Calculated properties

Cs2Pb2Cl3IBr2 [Pmm2], +2% biaxial strain in the (001) plane, other dimensions held; PBEsol0; calculated band gap 3.00 eV
Ba2Ni5Ge4 [C2/m], -1.6% biaxial strain in the (010) plane; PET-OMat-S (machine-learned potential); volume 19.0 Å³/atom
wurtzite ZnSe, +3% biaxial strain in the (0001) plane; DFT-PBEsol; lattice constant a 4.099 Å; lattice constant c 6.422 Å; density 5.131 g/cm³; mean distance to the nearest neighbour 2.455 Å; shortest distance from Zn to its first shell of neighbours 2.455 Å; longest distance from Zn to its first shell of neighbours 2.484 Å; vs observed: unstrained ZnSe (wurtzite, P63mc): a = 4.003, c = 6.54 Å, density = 5.28 g/cm³
PdNi2 [I4/mmm], spins alternating (100) planes; DFT-PBE; calculated band gap 0.00 eV
MgMnOTe [Pm]; DFT-PBE; mean distance from the Te site to its 6 nearest neighbours 2.940 Å
NbW2CN2 [P-6m2], -2.4% uniaxial strain along [0001]; DFT (LDA); lattice constant a 2.905 Å; lattice constant c 8.267 Å; density 13.76 g/cm³; mean distance to the nearest neighbour 2.165 Å; shortest distance from Nb to its first shell of neighbours 2.190 Å; longest distance from Nb to its first shell of neighbours 2.190 Å
MgIn2TiO6 [P4/mmm]; DFT (r2SCAN); density 5.809 g/cm³; mean distance to the nearest neighbour 2.021 Å; lattice constant a 3.781 Å; lattice constant c 7.954 Å; mean distance from the In site to its 12 nearest neighbours 2.741 Å
anatase TiO2; DFT (LDA); volume 11.0 Å³/atom; vs observed: volume = 11.17 Å³/atom (diffraction)